Relaxed structures from a DFT study of interstitial Li in CdS (P63mc)

They can include metastable forms and reference structures, such as a clean host or a free molecule. Learned potentials proposed many of the starting structures, and made any amorphous part.

A periodic cell (Cd24LiS24, charge +1), relaxed in r2SCAN+rVV10:
49
Lattice="8.2872 0 -6.7361 -4.1436 7.1769 -6.7361 4.1436 7.1769 6.7361" pbc="T T T"
Li 4.109 7.217 -11.896
S 4.152 4.749 -7.524
S 2.04 8.358 -7.517
S 6.217 8.39 -7.525
Cd 2.098 5.968 -6.703
Cd 6.181 6.003 -6.7
Cd 4.121 9.532 -6.702
Cd -0.039 9.559 -6.7
Cd 8.301 9.574 -6.702
S 8.296 2.327 -4.226
S 4.124 2.411 -4.162
S -2.136 6.035 -4.229
S 2.068 6.013 -4.178
S 6.21 5.964 -4.176
S 8.319 9.525 -4.168
S 0.053 9.599 -4.169
S 4.195 9.581 -4.178
S 6.302 13.195 -4.226
Cd -0.009 4.825 -3.391
Cd 8.287 4.773 -3.385
Cd 4.185 11.974 -3.384
Cd 2.059 1.221 -3.326
Cd 6.154 1.24 -3.282
Cd 4.125 4.803 -3.331
Cd 6.242 8.35 -3.332
Cd -1.975 8.432 -3.294
Cd 2.125 8.399 -3.336
Cd 8.309 11.864 -3.293
Cd 0.045 11.983 -3.329
S 8.201 4.725 -0.851
S -0.02 4.88 -0.854
S 2.025 1.179 -0.776
S 4.109 4.767 -0.8
S 6.228 8.348 -0.8
S 10.387 8.337 -0.767
S 2.078 8.388 -0.804
S 4.214 11.92 -0.85
S -0.001 11.981 -0.78
Cd -0.014 2.532 -0.076
Cd 10.243 5.888 -0.076
Cd 2.173 13.091 -0.071
Cd 2.075 6.006 0.033
Cd 6.166 5.965 0.032
Cd 4.163 9.536 0.033
Cd 8.295 9.527 0.041
S 2.087 5.955 2.572
S 6.254 6.007 2.57
S 4.135 9.597 2.572
Cd 2.104 8.343 3.416

A periodic cell (Cd24LiS24, charge +1), relaxed in r2SCAN+rVV10 with forces of up to 0.13 eV/Å left:
49
Lattice="8.2872 0 -6.7361 -4.1436 7.1769 -6.7361 4.1436 7.1769 6.7361" pbc="T T T"
Li 4.155 7.199 -12.143
S 4.181 4.762 -7.56
S 2.049 8.361 -7.555
S 6.247 8.421 -7.55
Cd 4.189 2.363 -6.717
Cd 2.13 5.974 -6.727
Cd 6.197 6.032 -6.737
Cd 4.132 9.526 -6.736
S 8.309 2.321 -4.262
S -2.113 6.043 -4.258
S 6.31 13.205 -4.277
S 4.138 2.423 -4.186
S 2.086 6.026 -4.205
S 6.223 5.979 -4.212
S 8.333 9.549 -4.187
S 0.058 9.617 -4.183
S 4.205 9.581 -4.211
Cd 0.011 4.834 -3.424
Cd 4.147 4.817 -3.358
Cd 8.293 4.766 -3.439
Cd 2.129 8.413 -3.361
Cd 6.259 8.363 -3.361
Cd 4.203 11.977 -3.434
Cd 2.079 1.231 -3.337
Cd 6.17 1.235 -3.327
Cd -1.974 8.434 -3.318
Cd 8.31 11.902 -3.333
Cd 0.056 12.002 -3.338
S 8.193 4.719 -0.897
S 0.005 4.913 -0.884
S 4.26 11.912 -0.893
S 2.041 1.186 -0.782
S 4.121 4.782 -0.826
S 10.424 8.343 -0.784
S 2.1 8.414 -0.828
S 6.264 8.357 -0.827
S 0.028 12.025 -0.786
Cd 0.011 2.578 -0.099
Cd 10.225 5.883 -0.127
Cd 2.249 13.088 -0.093
Cd 4.127 2.399 0.021
Cd 2.1 6.036 0.017
Cd 6.177 5.98 0.011
Cd 4.197 9.534 0.013
Cd 0.044 9.614 0.016
S 6.267 6.017 2.549
S 2.098 5.972 2.556
S 4.154 9.602 2.552
Cd 2.113 8.363 3.401

A periodic cell (Cd24LiS24, charge +1), relaxed in r2SCAN+rVV10 with forces of up to 0.12 eV/Å left:
49
Lattice="8.2872 0 -6.7361 -4.1436 7.1769 -6.7361 4.1436 7.1769 6.7361" pbc="T T T"
Cd 4.171 4.804 -10.122
S 2.192 8.345 -7.655
S 4.154 4.785 -7.591
S 6.244 8.37 -7.574
Cd 8.188 2.342 -6.869
Cd 0.162 9.503 -6.883
Cd -2.064 6.028 -6.759
Cd 4.198 9.599 -6.755
Cd 8.264 9.639 -6.751
Cd 2.096 5.968 -6.742
Cd 6.205 5.971 -6.731
S 8.411 2.475 -4.293
S -0.022 9.643 -4.284
S 4.202 2.454 -4.2
S -2.044 5.983 -4.226
S 2.075 6.036 -4.205
S 6.186 6.029 -4.197
S 4.167 9.637 -4.23
S 8.3 9.591 -4.226
S 6.265 13.202 -4.236
Cd 6.296 1.246 -3.463
Cd 2.132 1.244 -3.38
Cd 0.024 4.797 -3.385
Cd 8.238 4.864 -3.355
Cd 2.098 8.443 -3.441
Cd 6.223 8.426 -3.377
Cd 4.199 12.02 -3.376
Cd 4.129 4.837 -3.323
Cd -2.024 8.324 -3.345
S 10.283 8.355 -0.9
S 2.067 8.517 -0.904
S 2.091 1.26 -0.825
S 0.003 4.793 -0.833
S 4.055 4.791 -0.766
S 8.244 4.805 -0.845
S 6.194 8.38 -0.844
S -0.006 12.022 -0.848
S 4.15 12.011 -0.845
Cd 1.993 6.182 -0.117
Cd 6.156 5.987 -0.02
Cd 10.322 5.981 -0.024
Cd 4.168 9.626 -0.004
Cd 8.246 9.587 -0.003
Li 2.183 3.608 1.428
S 2.086 5.946 2.457
S 6.272 6.041 2.52
S 4.172 9.578 2.532
Cd 2.082 8.386 3.298
Cd 4.243 4.866 3.383

A periodic cell (Cd24LiS24, charge +1), relaxed in r2SCAN+rVV10 with forces of up to 0.14 eV/Å left:
49
Lattice="8.2872 0 -6.7361 -4.1436 7.1769 -6.7361 4.1436 7.1769 6.7361" pbc="T T T"
Cd 2.054 8.346 -10.085
S 4.088 4.725 -7.558
S 6.087 8.243 -7.626
S 2.028 8.307 -7.552
Cd -2.1 6.138 -6.855
Cd 8.105 9.408 -6.823
Cd 8.262 2.395 -6.712
Cd 2.017 5.922 -6.71
Cd 6.173 5.877 -6.722
Cd 4.081 9.505 -6.698
Cd 0.013 9.566 -6.709
Cd 6.229 13.073 -6.716
S -2.07 5.859 -4.28
S 8.381 9.568 -4.263
S 8.283 2.333 -4.191
S 4.145 2.387 -4.202
S 6.254 5.938 -4.199
S 2.111 5.974 -4.178
S 0.01 9.498 -4.17
S 4.178 9.542 -4.16
S 6.178 13.132 -4.181
Cd -2.078 8.287 -3.427
Cd 6.281 8.338 -3.435
Cd 8.302 4.719 -3.343
Cd 0.07 4.791 -3.331
Cd 4.178 4.768 -3.344
Cd 2.104 8.351 -3.314
Cd 0.009 11.886 -3.322
Cd 4.123 11.936 -3.322
Cd 8.228 11.961 -3.335
S 2.058 1.295 -0.903
S 6.347 8.25 -0.895
S 8.305 4.705 -0.81
S -0.001 4.777 -0.82
S 4.137 4.773 -0.811
S 10.391 8.297 -0.808
S 2.069 8.397 -0.758
S 0.045 11.865 -0.764
S 4.064 11.88 -0.764
Cd 4.323 9.417 -0.126
Cd 6.238 5.883 0.035
Cd 2.073 5.968 0.029
Cd 8.34 9.524 0.011
Li 2.097 10.713 1.234
S 4.083 9.583 2.455
S 2.091 5.905 2.563
S 6.195 5.956 2.573
Cd 6.199 8.381 3.291
Cd 2.104 8.263 3.421

A periodic cell (Cd24LiS24, charge +1), relaxed in r2SCAN+rVV10 with forces of up to 0.23 eV/Å left:
49
Lattice="8.2872 0 -6.7361 -4.1436 7.1769 -6.7361 4.1436 7.1769 6.7361" pbc="T T T"
Cd 4.26 4.886 -10.212
Cd 2.098 8.412 -10.063
S 4.011 4.721 -7.646
S 2.065 8.443 -7.529
S 6.142 8.359 -7.532
Cd 6.128 5.929 -6.827
Cd 8.278 2.399 -6.725
Cd 2.046 6.073 -6.699
Cd 4.128 9.629 -6.661
Cd 8.216 9.558 -6.706
S 6.183 5.834 -4.282
S -1.994 6.063 -4.251
S 4.132 2.369 -4.18
S 8.3 2.404 -4.192
S 2.096 6.066 -4.185
S 0.018 9.611 -4.178
S 6.218 13.185 -4.165
S 8.197 9.61 -4.146
S 4.229 9.684 -4.103
Cd 6.196 8.16 -3.506
Cd 4.002 12.181 -3.462
Cd 0.041 4.848 -3.367
Cd 4.086 4.754 -3.357
Cd 10.309 8.419 -3.362
Cd 2.122 8.467 -3.352
Cd 2.015 1.276 -3.349
Cd 8.303 4.778 -3.341
Cd -2.051 8.433 -3.335
Li 6.138 10.613 -2.058
S 6.162 8.449 -0.91
S 4.182 11.951 -0.893
S 2.062 1.206 -0.828
S -0.048 4.78 -0.844
S 4.082 4.809 -0.832
S 8.254 4.833 -0.803
S 1.996 8.378 -0.818
S 10.357 8.374 -0.83
S -0.017 11.953 -0.804
Cd 6.151 6.012 -0.058
Cd 2.071 13.16 -0.053
Cd 4.11 2.424 0.027
Cd 2.005 5.987 0.012
Cd 10.351 5.995 0.02
Cd 8.303 9.512 0.046
Cd 4.032 9.557 0.045
S 2.03 6.031 2.546
S 6.079 6.086 2.48
S 4.09 9.634 2.551
Cd 4.077 4.811 3.395

A periodic cell (Cd48LiS48, charge +1), relaxed in r2SCAN+rVV10:
97
Lattice="0 0 13.4722 12.4308 7.1769 0 0 14.3539 0" pbc="T T T"
Li 12.403 7.206 1.54
S 0 2.313 2.474
S 4.181 2.416 2.501
S 2.077 5.95 2.518
S 6.248 6.005 2.518
S 10.438 6.028 2.475
S 0.004 9.532 2.503
S 4.117 9.592 2.519
S 8.257 9.591 2.506
S 10.357 13.127 2.519
S 1.994 13.209 2.472
S 6.189 13.179 2.518
S 8.32 16.766 2.518
Cd 0.002 4.76 3.34
Cd 8.319 4.805 3.337
Cd 4.113 11.987 3.335
Cd 2.165 1.256 3.424
Cd 4.18 4.803 3.355
Cd 2.075 8.342 3.355
Cd 6.189 8.398 3.357
Cd 10.271 8.429 3.432
Cd 0.006 11.859 3.424
Cd 8.256 11.978 3.357
Cd 10.364 15.519 3.355
Cd 6.247 15.573 3.354
S 2.071 1.201 5.927
S 4.149 4.782 5.883
S 8.302 4.795 5.867
S 2.066 8.373 5.883
S 6.216 8.383 5.884
S 10.357 8.374 5.933
S 12.429 11.946 5.869
S 0 11.961 5.928
S 4.125 11.974 5.866
S 8.28 11.957 5.885
S 10.364 15.549 5.883
S 6.212 15.558 5.882
Cd 4.157 2.402 6.741
Cd 2.073 5.977 6.696
Cd 6.22 5.987 6.697
Cd 0 9.553 6.739
Cd 4.138 9.575 6.697
Cd 8.272 9.578 6.745
Cd 6.209 13.162 6.697
Cd 10.355 13.154 6.697
Cd 8.29 16.749 6.695
Cd 0 2.401 6.755
Cd 10.354 5.976 6.753
Cd 2.076 13.158 6.752
S 2.078 5.987 9.23
S 6.206 5.984 9.231
S 4.146 9.563 9.232
S 6.223 13.159 9.232
S 10.349 13.164 9.232
S 8.282 16.737 9.23
S 4.136 2.389 9.273
S 10.358 5.98 9.288
S -0.001 9.574 9.271
S 8.295 9.564 9.277
S 12.428 9.571 9.289
S 2.07 13.16 9.286
Cd 8.263 4.771 10.035
Cd 4.162 11.951 10.038
Cd 12.429 11.989 10.035
Cd 2.071 1.199 10.108
Cd 4.141 4.79 10.069
Cd 2.078 8.373 10.069
Cd 6.21 8.37 10.071
Cd 10.357 8.372 10.115
Cd -0.001 11.957 10.104
Cd 8.287 11.966 10.072
Cd 6.217 15.545 10.069
Cd 10.351 15.549 10.069
S 8.189 4.731 12.583
S 4.119 4.774 12.609
S 2.072 8.395 12.609
S 6.23 8.361 12.611
S 4.225 11.912 12.585
S 8.301 11.946 12.612
S 12.424 12.073 12.583
S 6.189 15.535 12.609
S 10.35 15.572 12.609
S 2.024 1.175 12.667
S 10.399 8.343 12.675
S 12.426 19.177 12.662
Cd 4.125 2.384 13.435
Cd 8.297 9.557 13.441
Cd 12.426 9.729 13.352
Cd 2.192 13.083 13.355
Cd 12.427 16.753 13.437
Cd 10.225 20.245 13.356
Cd 2.093 6.018 13.458
Cd 6.166 5.984 13.458
Cd 4.16 9.533 13.458
Cd 6.253 13.157 13.458
Cd 10.325 13.195 13.459
Cd 8.258 16.704 13.457

A periodic cell (Cd48LiS48, charge +1), relaxed in r2SCAN+rVV10 with forces of up to 0.11 eV/Å left:
97
Lattice="0 0 13.4722 12.4308 7.1769 0 0 14.3539 0" pbc="T T T"
Li 12.42 7.188 1.349
S 4.17 2.41 2.504
S 2.073 5.951 2.518
S 6.242 6.001 2.517
S 10.431 6.024 2.459
S 0.001 9.54 2.504
S 12.429 9.486 2.462
S 4.114 9.588 2.518
S 8.26 9.587 2.504
S 10.358 13.127 2.517
S 1.997 13.205 2.462
S 6.188 13.176 2.518
S 8.315 16.76 2.517
Cd -0.001 4.75 3.335
Cd 8.318 4.803 3.333
Cd 4.109 11.984 3.334
Cd 2.147 1.245 3.417
Cd 4.173 4.798 3.353
Cd 2.067 8.344 3.353
Cd 6.189 8.396 3.353
Cd 10.28 8.417 3.415
Cd -0.001 11.876 3.413
Cd 8.258 11.974 3.354
Cd 10.366 15.52 3.352
Cd 6.238 15.571 3.354
S 2.067 1.198 5.921
S 4.144 4.778 5.881
S 8.303 4.795 5.865
S 2.061 8.374 5.881
S 6.217 8.383 5.881
S 10.358 8.372 5.921
S 12.428 11.942 5.865
S 4.123 11.973 5.865
S 8.28 11.954 5.881
S 6.207 15.558 5.881
S 10.366 15.55 5.88
S 12.429 19.142 5.919
Cd 4.15 2.399 6.74
Cd 2.07 5.978 6.689
Cd 6.216 5.985 6.687
Cd 4.136 9.572 6.689
Cd 8.276 9.575 6.739
Cd 6.21 13.161 6.69
Cd 10.355 13.154 6.689
Cd 8.289 16.747 6.687
Cd 12.429 16.738 6.737
Cd 10.354 5.978 6.753
Cd 12.427 9.574 6.752
Cd 2.073 13.158 6.751
S 2.079 5.991 9.224
S 6.202 5.984 9.222
S 4.147 9.559 9.224
S 6.228 13.16 9.225
S 10.351 13.168 9.224
S 8.282 16.732 9.222
S -0.001 2.393 9.287
S 4.131 2.387 9.274
S 10.359 5.981 9.289
S 0 9.583 9.271
S 8.299 9.563 9.273
S 2.073 13.16 9.286
Cd -0.001 4.815 10.02
Cd 8.26 4.768 10.015
Cd 4.168 11.948 10.021
Cd 2.07 1.197 10.117
Cd 4.139 4.79 10.065
Cd 2.077 8.375 10.064
Cd 6.213 8.369 10.064
Cd 10.36 8.373 10.117
Cd 0.003 11.963 10.114
Cd 8.291 11.966 10.065
Cd 6.216 15.545 10.066
Cd 10.354 15.552 10.064
S 8.171 4.719 12.567
S 4.108 4.77 12.606
S 2.071 8.407 12.605
S 6.24 8.356 12.606
S 4.25 11.899 12.57
S 8.315 11.945 12.606
S 12.427 12.093 12.569
S 6.18 15.529 12.607
S 10.354 15.585 12.605
S 2.011 1.166 12.679
S 10.415 8.338 12.68
S 0.001 12.026 12.676
Cd 10.196 20.234 13.344
Cd 4.117 2.381 13.44
Cd 8.306 9.555 13.439
Cd 12.428 9.762 13.351
Cd 2.234 13.068 13.354
Cd 12.43 16.77 13.439
Cd 2.095 6.031 13.459
Cd 6.155 5.98 13.458
Cd 4.169 9.523 13.459
Cd 6.269 13.154 13.459
Cd 10.329 13.208 13.459
Cd 8.252 16.695 13.458

A periodic cell (Cd48LiS48, charge +1), relaxed in r2SCAN+rVV10:
97
Lattice="0 0 13.4722 12.4308 7.1769 0 0 14.3539 0" pbc="T T T"
Li 2.147 3.579 1.453
S 0.098 2.437 2.465
S 4.088 2.433 2.467
S 2.08 5.897 2.47
S 6.254 5.998 2.504
S 0.01 9.536 2.518
S 4.159 9.533 2.521
S 8.329 9.584 2.517
S 2.082 13.123 2.504
S 6.194 13.172 2.519
S 10.338 13.173 2.504
S 8.272 16.77 2.52
S 10.398 20.35 2.517
Cd 2.084 8.34 3.341
Cd 10.41 8.393 3.33
Cd 6.205 15.565 3.342
Cd 4.238 4.835 3.423
Cd 8.323 4.811 3.359
Cd 6.261 8.385 3.358
Cd 0.012 11.93 3.355
Cd 4.148 11.925 3.355
Cd 8.269 11.977 3.353
Cd 12.359 12.008 3.418
Cd 2.091 15.453 3.423
Cd 10.34 15.562 3.354
S 0.003 4.782 5.924
S 4.144 4.783 5.925
S 8.284 4.795 5.886
S 2.075 8.352 5.87
S 6.224 8.362 5.886
S 10.383 8.382 5.861
S 0.01 11.961 5.882
S 4.139 11.956 5.882
S 8.292 11.964 5.88
S 2.082 15.55 5.927
S 10.357 15.544 5.881
S 6.203 15.559 5.871
Cd 0.002 2.387 6.75
Cd 6.224 5.984 6.748
Cd 10.366 5.984 6.692
Cd 0.002 9.565 6.694
Cd 4.15 9.56 6.695
Cd 8.297 9.567 6.691
Cd 2.076 13.142 6.738
Cd 6.214 13.156 6.692
Cd 10.35 13.162 6.733
Cd 8.289 16.752 6.693
Cd 2.074 5.984 6.755
Cd 4.155 16.746 6.759
S 4.153 9.572 9.229
S 8.279 9.564 9.226
S 6.217 13.143 9.226
S 8.3 16.751 9.227
S 12.425 16.753 9.228
S 10.353 20.324 9.227
S 0.005 2.389 9.284
S 4.147 2.394 9.294
S 2.072 5.978 9.288
S 6.197 5.969 9.281
S 2.073 13.163 9.271
S 10.361 13.153 9.266
Cd 2.072 8.397 10.028
Cd 10.34 8.359 10.03
Cd 6.244 15.533 10.021
Cd 4.136 4.783 10.133
Cd 6.215 8.373 10.068
Cd 8.283 11.95 10.064
Cd 4.149 11.956 10.068
Cd 12.424 11.962 10.098
Cd 2.075 15.544 10.108
Cd 10.363 15.554 10.066
Cd 8.287 19.136 10.068
Cd 12.423 19.139 10.065
S 8.249 4.773 12.609
S 10.267 8.316 12.578
S 6.187 8.352 12.608
S 2.068 8.487 12.577
S 8.298 11.934 12.605
S 4.138 11.981 12.609
S 6.328 15.482 12.572
S 10.382 15.536 12.607
S 12.42 19.167 12.606
S 2.076 1.245 12.671
S 4.07 4.746 12.693
S 0.024 4.758 12.657
Cd 4.301 16.644 13.342
Cd 6.177 5.964 13.44
Cd 2.033 6.149 13.355
Cd 12.295 9.489 13.355
Cd 10.354 13.146 13.438
Cd 2.066 13.169 13.439
Cd 4.168 9.602 13.461
Cd 8.238 9.556 13.458
Cd 6.232 13.105 13.459
Cd 8.339 16.752 13.459
Cd 12.402 16.791 13.458
Cd 10.323 20.291 13.457

A periodic cell (Cd24LiS24, charge +1), relaxed in r2SCAN+rVV10 with forces of up to 0.16 eV/Å left:
49
Lattice="8.2872 0 -6.7361 -4.1436 7.1769 -6.7361 4.1436 7.1769 6.7361" pbc="T T T"
Cd 2.109 8.331 -10.136
Cd 4.3 4.859 -10.019
S 2.023 8.319 -7.602
S 4.174 4.799 -7.524
S 6.247 8.388 -7.527
Cd 4.069 9.489 -6.822
Cd 4.146 2.405 -6.708
Cd 2.085 5.953 -6.717
Cd 6.264 5.984 -6.721
Cd -0.013 9.551 -6.709
Li 6.264 10.808 -5.034
S 4.173 2.351 -4.188
S 8.328 2.36 -4.179
S 6.271 5.932 -4.188
S -1.977 6.025 -4.19
S 2.169 6.001 -4.194
S 0.075 9.597 -4.173
S 4.274 9.623 -4.241
S 8.255 9.641 -4.234
S 6.259 13.062 -4.239
Cd 4.196 4.74 -3.35
Cd 0.096 4.824 -3.358
Cd 2.16 8.396 -3.408
Cd 2.074 1.219 -3.346
Cd 8.339 4.754 -3.332
Cd 6.265 8.263 -3.3
Cd -1.999 8.4 -3.34
Cd 0 11.984 -3.321
Cd 4.085 12.028 -3.292
S 2.185 8.328 -0.87
S 10.38 8.472 -0.867
S 2.072 1.178 -0.815
S 0.044 4.806 -0.826
S 4.185 4.752 -0.819
S 8.345 4.757 -0.784
S 6.258 8.337 -0.796
S -0.019 11.934 -0.777
S 4.148 11.95 -0.794
Cd 10.376 6.122 -0.089
Cd 0.138 9.484 -0.092
Cd 0.043 2.425 0.019
Cd 2.127 5.95 0.024
Cd 6.249 5.934 0.023
Cd 4.204 9.56 0.021
Cd 2.061 13.145 0.01
S 4.167 9.612 2.544
S 2.082 6.015 2.563
S 6.202 6.002 2.557
Cd 2.088 8.42 3.332

A periodic cell (Cd48LiS48, charge +1), relaxed in r2SCAN+rVV10:
97
Lattice="0 0 13.4722 12.4308 7.1769 0 0 14.3539 0" pbc="T T T"
Cd 6.215 5.964 0.006
Cd 4.138 9.567 0.018
Cd 8.292 9.569 0.02
Cd 2.054 13.169 0.009
Cd 6.214 13.168 0.022
Cd 10.375 13.17 0.013
S 0.005 2.396 2.499
S 4.136 2.398 2.498
S 2.068 5.975 2.498
S 6.214 5.983 2.537
S 2.074 13.155 2.54
S 10.352 13.155 2.543
S 12.424 16.748 2.499
S 8.292 16.751 2.498
S 10.36 20.329 2.498
S 4.143 9.569 2.551
S 8.286 9.571 2.553
S 6.213 13.159 2.555
Cd 2.071 1.203 3.337
Cd 0.004 4.781 3.337
Cd 4.135 4.783 3.335
Cd 2.051 8.362 3.309
Cd 10.377 8.363 3.309
Cd 6.214 15.576 3.307
Cd 10.357 15.557 3.337
Cd 8.293 19.137 3.335
Cd 12.424 19.134 3.336
Cd 6.214 8.367 3.368
Cd 4.138 11.963 3.372
Cd 8.287 11.964 3.376
S 4.133 4.803 5.875
S 8.286 4.801 5.875
S 1.99 8.329 5.857
S 10.433 8.328 5.857
S 6.211 8.402 5.923
S 0.008 11.949 5.876
S 4.171 11.94 5.928
S 8.243 11.94 5.932
S 12.408 11.951 5.877
S 2.082 15.541 5.876
S 10.338 15.54 5.877
S 6.21 15.647 5.856
Cd 4.03 9.498 6.629
Cd 8.393 9.496 6.623
Cd 6.205 13.297 6.621
Cd 0.034 2.396 6.723
Cd 4.113 2.426 6.723
Cd 2.046 5.946 6.722
Cd 6.21 5.982 6.7
Cd 10.34 13.149 6.698
Cd 2.074 13.151 6.699
Cd 12.387 16.747 6.723
Cd 8.308 16.778 6.723
Cd 10.372 20.299 6.723
Li 6.223 10.799 8.402
S 6.218 5.941 9.239
S 4.226 9.62 9.22
S 8.212 9.62 9.218
S 6.217 13.076 9.22
S 2.035 13.185 9.239
S 10.4 13.185 9.237
S 2.11 6.003 9.256
S 10.326 6.004 9.257
S 0.036 9.597 9.256
S 12.402 9.597 9.257
S 4.143 16.712 9.257
S 8.295 16.713 9.257
Cd 2.037 1.218 10.095
Cd 0.036 4.813 10.094
Cd 4.149 4.75 10.093
Cd 2.106 8.396 10.076
Cd 10.331 8.397 10.077
Cd 6.219 15.525 10.079
Cd 10.4 15.572 10.095
Cd 8.287 19.104 10.094
Cd 12.399 19.166 10.094
Cd 6.22 8.261 10.166
Cd 4.043 12.027 10.171
Cd 8.395 12.027 10.172
S 2.063 1.194 12.623
S 4.149 4.784 12.621
S 8.28 4.783 12.621
S 2.088 8.385 12.605
S 10.341 8.386 12.606
S 12.428 11.973 12.622
S 6.214 15.535 12.608
S 10.366 15.548 12.622
S 12.43 19.149 12.622
S 6.215 8.373 12.667
S 4.14 11.966 12.67
S 8.288 11.967 12.671
Cd 2.077 5.986 13.435
Cd 10.351 5.986 13.436
Cd 0.006 9.576 13.436
Cd 12.423 9.577 13.437
Cd 4.14 16.742 13.436
Cd 8.289 16.741 13.436

A periodic cell (Cd24LiS24, charge +1), relaxed in HSE06 with forces of up to 0.11 eV/Å left:
49
Lattice="8.2872 0 -6.7361 -4.1436 7.1769 -6.7361 4.1436 7.1769 6.7361" pbc="T T T"
Li 4.109 7.217 -11.896
S 4.152 4.749 -7.524
S 2.04 8.358 -7.517
S 6.217 8.39 -7.525
Cd 2.098 5.968 -6.703
Cd 6.181 6.003 -6.7
Cd 4.121 9.532 -6.702
Cd -0.039 9.559 -6.7
Cd 8.301 9.574 -6.702
S 8.296 2.327 -4.226
S 4.124 2.411 -4.162
S -2.136 6.035 -4.229
S 2.068 6.013 -4.178
S 6.21 5.964 -4.176
S 8.319 9.525 -4.168
S 0.053 9.599 -4.169
S 4.195 9.581 -4.178
S 6.302 13.195 -4.226
Cd -0.009 4.825 -3.391
Cd 8.287 4.773 -3.385
Cd 4.185 11.974 -3.384
Cd 2.059 1.221 -3.326
Cd 6.154 1.24 -3.282
Cd 4.125 4.803 -3.331
Cd 6.242 8.35 -3.332
Cd -1.975 8.432 -3.294
Cd 2.125 8.399 -3.336
Cd 8.309 11.864 -3.293
Cd 0.045 11.983 -3.329
S 8.201 4.725 -0.851
S -0.02 4.88 -0.854
S 2.025 1.179 -0.776
S 4.109 4.767 -0.8
S 6.228 8.348 -0.8
S 10.387 8.337 -0.767
S 2.078 8.388 -0.804
S 4.214 11.92 -0.85
S -0.001 11.981 -0.78
Cd -0.014 2.532 -0.076
Cd 10.243 5.888 -0.076
Cd 2.173 13.091 -0.071
Cd 2.075 6.006 0.033
Cd 6.166 5.965 0.032
Cd 4.163 9.536 0.033
Cd 8.295 9.527 0.041
S 2.087 5.955 2.572
S 6.254 6.007 2.57
S 4.135 9.597 2.572
Cd 2.104 8.343 3.416

A periodic cell (Cd24LiS24, net moment 1 μB), relaxed in HSE06:
49
Lattice="8.2872 0 -6.7361 -4.1436 7.1769 -6.7361 4.1436 7.1769 6.7361" pbc="T T T"
Li 4.118 7.211 -11.897
S 4.152 4.749 -7.519
S 2.038 8.356 -7.514
S 6.216 8.392 -7.521
Cd 2.098 5.966 -6.7
Cd 6.182 6.004 -6.7
Cd 4.119 9.532 -6.698
Cd -0.04 9.56 -6.699
Cd 8.301 9.577 -6.7
S 8.295 2.308 -4.232
S 4.118 2.414 -4.165
S -2.144 6.041 -4.236
S 2.067 6.012 -4.176
S 6.213 5.96 -4.176
S 8.317 9.526 -4.167
S 0.054 9.602 -4.168
S 4.195 9.585 -4.175
S 6.314 13.207 -4.23
Cd -0.017 4.829 -3.398
Cd 8.286 4.759 -3.393
Cd 4.194 11.981 -3.392
Cd 2.057 1.219 -3.321
Cd 6.146 1.247 -3.28
Cd 4.126 4.804 -3.332
Cd 6.239 8.348 -3.333
Cd 10.388 8.343 -3.315
Cd -1.974 8.433 -3.289
Cd 2.123 8.4 -3.336
Cd 8.309 11.867 -3.289
Cd 0.044 11.986 -3.325
S 8.196 4.72 -0.859
S -0.02 4.886 -0.862
S 4.222 11.915 -0.858
S 2.022 1.176 -0.771
S 4.109 4.769 -0.801
S 6.227 8.346 -0.802
S 10.393 8.333 -0.762
S 2.079 8.389 -0.805
S -0.001 11.983 -0.777
Cd -0.013 2.538 -0.08
Cd 10.238 5.885 -0.075
Cd 2.181 13.086 -0.077
Cd 2.075 6.008 0.035
Cd 6.168 5.965 0.035
Cd 4.164 9.537 0.036
Cd 8.298 9.524 0.04
S 2.085 5.954 2.574
S 6.256 6.005 2.571
S 4.133 9.597 2.574

A periodic cell (Cd24LiS24, charge +1), relaxed in DD-RSH-CAM:
49
Lattice="8.2872 0 -6.7361 -4.1436 7.1769 -6.7361 4.1436 7.1769 6.7361" pbc="T T T"
Li 4.117 7.21 -11.898
S 4.156 4.749 -7.52
S 2.039 8.357 -7.515
S 6.218 8.395 -7.523
Cd 2.101 5.967 -6.7
Cd 6.184 6.007 -6.7
Cd 4.12 9.533 -6.699
Cd -0.039 9.561 -6.699
Cd 8.303 9.579 -6.701
S 8.294 2.305 -4.236
S 4.116 2.412 -4.163
S -2.149 6.042 -4.238
S 2.064 6.011 -4.175
S 6.211 5.959 -4.175
S 8.316 9.526 -4.165
S 0.05 9.601 -4.166
S 4.194 9.584 -4.175
S 6.316 13.209 -4.235
Cd -0.02 4.83 -3.4
Cd 8.283 4.756 -3.395
Cd 4.196 11.979 -3.395
Cd 2.055 1.219 -3.321
Cd 6.144 1.246 -3.28
Cd 4.123 4.803 -3.332
Cd 6.238 8.347 -3.332
Cd 10.385 8.341 -3.315
Cd -1.975 8.431 -3.29
Cd 2.121 8.399 -3.336
Cd 8.306 11.865 -3.289
Cd 0.043 11.984 -3.324
S 8.196 4.72 -0.86
S -0.018 4.889 -0.862
S 4.226 11.915 -0.86
S 2.02 1.174 -0.766
S 4.11 4.769 -0.799
S 6.23 8.348 -0.799
S 10.4 8.332 -0.758
S 2.08 8.392 -0.803
S 0.001 11.99 -0.771
Cd -0.011 2.542 -0.083
Cd 10.236 5.884 -0.08
Cd 2.187 13.085 -0.08
Cd 2.078 6.01 0.035
Cd 6.169 5.966 0.035
Cd 4.165 9.537 0.036
Cd 8.3 9.525 0.04
S 2.083 5.951 2.577
S 6.255 6.005 2.575
S 4.129 9.597 2.578
